## CoPd5 [P-62m, no. 189], (10-10) plane strained biaxially by +2.25%, remaining dimensions unchanged
MEAM (force field) results
lowest zone-center optical phonon frequency (negative if imaginary): 97.18 cm-1

## Ba4N2BrI [R-3m]
r²SCAN results
ρ: 5.312 g cm⁻³
average distance from each atom to its closest neighbor: 2.998 Å
lattice parameter a: 4.175 Å
lattice constant c: 48.72 Å
Ba-site bond length averaged over the 3 nearest neighbours: 2.814 Å

## LuInTa2O8 [Cm, no. 8]
SevenNet-0 (machine-learned potential) results
remark: without LO-TO splitting
highest optical phonon frequency at Γ: 871 cm-1

## Ti2Si3C5 [Imm2, no. 44]
HSE results
remark: doubtful
directional harmonic mean hole mass ⟨1/m_h*⟩⁻¹: 0.752 m_0

## MoPd4 [R-3m], -0.75% biaxial strain in the (0001) plane
rSCAN results
DOS near E_F (about ±0.2 eV): 1.254 states/eV per atom

## Mo5CuAl2 [P-4m2, no. 115]
r²SCAN results
lattice parameter a: 4.876 Å
lattice constant c: 5.022 Å
ρ: 8.305 g cm⁻³
average distance from each atom to its closest neighbor: 2.511 Å

## CuHg2AlSe4 [I-42m]
PET-OMAD-S (machine-learned potential) results
bulk modulus B_0: 59 GPa

## NaCu2Ag3Cl6 [C2, no. 5]
LDA results
remark: doubtful: it includes the strain energy of another functional's geometry
E_mix (ref. CuAgCl2 and NaAgCl2, both P-4m2): -2.52 meV/atom

## NaTlS2 [R-3m]
r²SCAN results
orientation-averaged phonon thermal conductivity at 300 K: 1.406 W m-1 K-1
lattice thermal conductivity κ_⊥ (normal to c) at 300 K: 1.614 W m-1 K-1
lattice thermal conductivity in the c direction at 300 K: 0.990 W m-1 K-1
average κ_L at 300 K (isotopically pure): 1.407 W m-1 K-1

## Ruddlesden-Popper Ba2ZrO4 [I4/mmm, no. 139], biaxially strained by -3% in the (001) plane
SevenNet-l3i5+D3(BJ) (machine-learned potential) results
V/N: 16.5 Å3/atom
measured: unstrained Ba2ZrO4 (I4/mmm): volume = 17.16 Å³/atom (diffraction)

## CdZn2Se3 [P3m1, no. 156], under 3 GPa
HSE results
lowest zone-center optical phonon frequency (negative if imaginary): 35.32 cm-1

## full-Heusler Sr2AuBi, in the Sr2AuSb lattice
r²SCAN results
computed smallest direct gap: 0.798 eV